{"compound": "AuInSn", "space_group": "F4̄3m", "method": "PET-OMAD-S (machine-learned potential)", "remark": "without LO-TO splitting", "highest zone-center phonon [cm⁻¹]": 116}
{"compound": "CGe₆Si", "space_group": "P3m1", "method": "GFN1-xTB (tight binding)", "remark": "without LO-TO splitting", "highest zone-center phonon [cm⁻¹]": 536}
{"compound": "B₂O₆SiZn", "space_group": "R3̄", "method": "PBEsol", "remark": "without LO-TO splitting", "highest zone-center phonon [cm⁻¹]": 1247}
{"compound": "Mg₃O₈V₂", "space_group": "Cmce", "system": "+1% biaxial strain in the (001) plane, other dimensions held", "method": "r2SCAN", "remark": "without LO-TO splitting", "highest zone-center phonon [cm⁻¹]": 916}
{"compound": "TaP", "space_group": "I41md", "system": "-0.8% biaxial strain in the (001) plane", "method": "PBEsol", "remark": "without LO-TO splitting", "highest zone-center phonon [cm⁻¹]": 412, "experiment": "unstrained TaP (I41md): highest zone-centre phonon 411 cm⁻¹ (single crystal, Raman at room temperature)"}
{"compound": "Cl₄GeSi", "space_group": "Pmn2₁", "system": "+3% biaxial strain in the (100) plane", "method": "PET-OMat-S+D3(BJ) (machine-learned potential)", "remark": "without LO-TO splitting", "highest zone-center phonon [cm⁻¹]": 587}
{"compound": "AlAs₅Ga₂In₂", "space_group": "I4̄m2", "system": "+1.6% biaxial strain in the (001) plane", "method": "r2SCAN", "remark": "without LO-TO splitting", "highest zone-center phonon [cm⁻¹]": 356}
{"compound": "CoMo", "space_group": "P4/mmm", "system": "+1% biaxial strain in the (001) plane", "method": "BEEF-vdW", "remark": "without LO-TO splitting", "highest zone-center phonon [cm⁻¹]": 227}